Ga4InIr5 in P4/mmm, No. 123; PBEsol; K0 230 GPa
Na3BrI2 in Immm, No. 71, neutral Na vacancy defect (v(Na)) (site 2 of 2), 30-atom simulation cell; M11 (remark: doubtful); total spin magnetic moment of the cell 1 μ_B
Ni3AsS in Pmc2_1, No. 26, (1 1 0) slab, film thickness 9.5 Å; optB88-vdW (remark: doubtful: it includes the strain energy of another functional's geometry); E_surf 1.2 J m⁻²
Pd5Co in Cmmm, No. 65, (1 0 0) slab, film thickness 5.7 Å; HSE06 (remark: doubtful: it includes the strain energy of another functional's geometry); E_surf 1.5 J m⁻²
Al6Cu3Mn in P3m1, No. 156, (11-20) slab, film thickness 8.2 Å; r2SCAN; E_surf 1.3 J m⁻²
Au5Pd2Mg in Pbam, No. 55, neutral Pd vacancy defect (v(Pd)), 32-atom simulation cell; HSE06; D(E) averaged from about 0.4 eV below to about 0.4 eV above EF 0.233 states/eV per atom
bcc Au, substitutional Be (Be(Au)), sublattice concentration 1/32; WC; D(E) averaged from about 0.4 eV below to about 0.4 eV above EF 0.251 states/eV per atom
MoW2TaP4 in P-6m2, No. 187; HSE06; D(E) averaged from about 0.2 eV below to about 0.2 eV above EF 0.317 states/eV per atom
AlGa5P3Sb3 in Pmm2, No. 25, neutral antisite Al on the P sublattice (Al(P)) (site 3 of 3), 24-atom simulation cell; r2SCAN+D4 (remark: doubtful: the moment doesn't fit the electron count, so bands are partly filled on this k-mesh); total spin magnetic moment of the cell 0.815 μ_B; largest local magnetic moment (spin contribution) 0.150 μ_B
GaAl2N2P in P3m1, neutral N vacancy (next to 1 Al and 3 Ga), 24-atom cell; r2SCAN+SOC; D(E) averaged from about 0.4 eV below to about 0.4 eV above EF 0.153 states/eV per atom
Fe4VTi3 in P4/mmm, No. 123, Mn on the Fe site (Mn(Fe)) (8-fold site), sublattice concentration 1/16; MACE-MPA-0 (machine-learned potential); energy of substitution -0.1 eV
SrZrO3 in C2/c; MS-B86bl (remark: doubtful: it includes the strain energy of another functional's geometry); ΔEf -3.1 eV per atom [lab value: SrZrO3 (Pnma): formation enthalpy = -422.6 kcal/mol (298 K)]
AlInScN3 in P2/m, No. 10, neutral N vacancy defect (v(N)) (next to 1 Al, 3 In and 2 Sc), 48-atom simulation cell; HSE06; computed largest Eg near the Fermi energy 2.220 eV; computed ε(lowest unoccupied) − ε(highest occupied) 0.000 eV
Zr2N2O in C2/m, (100) surface, 15.6 Å film; PBEsol; ionisation energy 3.8 eV
full-Heusler AlCo2Mn; LDA; total magnetic moment per atom 1.0 Bohr magnetons per atom [lab value: saturation moment per atom = 0.99 μB (polycrystal, 5 K, SQUID magnetometry)]
MoTa2N3 in P-62m, No. 189, (10-10) slab, film thickness 13.4 Å; r2SCAN; E_surf 2.9 J m⁻²
Al2AsSb in Cm, No. 8, Ge on the Sb site (Ge(Sb)) (site 2 of 3), sublattice concentration 1/8; optB88-vdW; D(E) averaged from about 0.4 eV below to about 0.4 eV above EF 0.322 states/eV per atom
TiHfN2 in I4_1/amd, No. 141, (0 0 1) slab, film thickness 6.5 Å; r2SCAN+rVV10 (remark: doubtful: it includes the strain energy of another functional's geometry); E_surf 1.9 J m⁻²
Mg2GeO4 in R-3, No. 148; rigid-ion Morse (force field); mean atomic volume 14 Å3/atom [lab value: Mg2GeO4 (Fd-3m): volume = 10.01 Å³/atom (diffraction)]
BiGaRbH in P3m1, No. 156, neutral Bi vacancy defect (v(Bi)), 36-atom simulation cell; AM05 (remark: doubtful); total spin magnetic moment of the cell 0.498 μ_B; largest local magnetic moment (spin contribution) 0.035 μ_B
Rh3Ir, thin (111)-oriented layer, film thickness ~11 Å; HSE06; work function φ 5.2 eV
Ag5Pd6Mg in Cmmm, No. 65, (0 1 0) slab, film thickness 18.0 Å; r2SCAN+D3(BJ)-ATM; D(E) averaged from about 0.2 eV below to about 0.2 eV above EF 0.432 states/eV per atom
NiRuW2 in P4/mmm, No. 123, Pd on the Ni site (Pd(Ni)), sublattice concentration 1/8; MACE-MPA-0 (machine-learned potential); energy of substitution 0.2 eV
CuPt7 in Fm-3m, No. 225, Ni on the Cu site (Ni(Cu)), sublattice concentration 1/4; LDA (remark: doubtful); total spin magnetic moment of the cell 1.846 μ_B
ReMoS4 in Pm, No. 6; r2SCAN+D3(BJ) (remark: doubtful: the gap is so narrow that the bands may be inverted); conduction-band effective mass 1.34 m_0
Cu2HfP2 in C2/m; LDA; D(E) averaged from about 0.4 eV below to about 0.4 eV above EF 0.166 states/eV per atom
NiCO5 in P1, No. 1, two-dimensional crystal, N = 2 layers; optB86b-vdW+U (remark: doubtful: the run may have ended in a false, metastable or unconverged electronic or spin state); largest local magnetic moment (spin contribution) 1.603 μ_B
Pd3MnS4 in P42/m; r2SCAN; density 5.880 g/cm^3; mean nearest-neighbour distance 2.362 Å; a 6.512 Å; cell parameter along the c axis 6.692 Å; mean bond length at the Mn site for 4-fold coordination 2.421 Å
L12 SnPt3, (1 1 1) slab, film thickness 6.9 Å; r2SCAN+SOC; E_surf 1.4 J m⁻²
HgCd4S3Se2 in Imm2, No. 44; HSEsol; computed band-gap energy 1.2 eV
Al2GaIn3N4P2 in C2, No. 5; HSE06; computed band-gap energy 0.0 eV
Nb4O5 in P4_2/nmc, No. 137, La on the Nb site (La(Nb)), sublattice concentration 1/16; PBEsol; D(E) averaged from about 0.4 eV below to about 0.4 eV above EF 0.337 states/eV per atom